Simulation summary

Within r2SCAN+U, Li2CrO3 (C2/c) is found to have an E_form of -2.25 eV/atom.

Within r2SCAN, Sr3Sc2O5Br2 (I4/mmm) is found to have an E_form of -3.25 eV/atom.

Li4NCl (R-3m) was studied in r2SCAN, where its E_form equals -1.01 eV/atom.

Ca3GeN3 (R-3) was studied in HSE06, where its E_form equals -0.81 eV/atom.

Within HSE06, zinc diarsenide (P43212) is found to have an E_form of -0.22 eV/atom. When ZnAs2 (P21/c) is measured, the formation enthalpy is -7.6 kcal/mol (298 K).

CaHo2Te2Se2 (P2/m) was studied in r2SCAN+rVV10, where its E_form equals -1.96 eV/atom.

Within r2SCAN, IrSn2 (Fm-3m) is found to have an E_form of -0.30 eV/atom.

La3VSi6O18 (P1) was studied in r2SCAN, where its E_form equals -3.18 eV/atom.

Within r2SCAN+rVV10, Tb3GaTe2 (C2/m) is found to have an E_form of -1.35 eV/atom.

CaLaAlO4 (P212121) was studied in r2SCAN, where its E_form equals -3.43 eV/atom.

Ni3Sn4 (C2/m) was studied in PBEsol, where its E_form equals -0.28 eV/atom. As measured, it has a formation enthalpy of -168 kJ/mol, or -0.2487 eV/atom (solution calorimetry in liquid tin).

Within PBEsol, CdGaSbTe (R3m) is found to have an E_form of -0.22 eV/atom.

Sc3Bi2S (P-3m1) was studied in r2SCAN, where its E_form equals -1.19 eV/atom.

In15AlTe8S16 (Cm) was studied in HSEsol, where its E_form equals -0.61 eV/atom.

Within r2SCAN, Ti4N5 (C2/m) is found to have an E_form of -1.74 eV/atom.

BiInSe3 (Ama2) was studied in rev-vdW-DF2, where its E_form equals -0.41 eV/atom.

LaCo2Ge2 (I4/mmm) was studied in r2SCAN, where its E_form equals -0.54 eV/atom.

Ba2Mg2(PO4)2(SeO3) (P21/c) was studied in r2SCAN, where its E_form equals -2.70 eV/atom.

Within HSE06, indium metaphosphate (P-1) is found to have an E_form of -2.19 eV/atom.

Within r2SCAN, BaCaGaF7 (P21/c) is found to have an E_form of -3.75 eV/atom.

Within r2SCAN, In2VO5 (Pnma) is found to have an E_form of -2.14 eV/atom.

Within r2SCAN, NaPd3S4 (Pm-3n) is found to have an E_form of -0.51 eV/atom.

NiMo6Te8 (P1) was studied in r2SCAN, where its E_form equals -0.28 eV/atom.

Within r2SCAN, RbCu2TaTe4 (Ama2) is found to have an E_form of -0.56 eV/atom.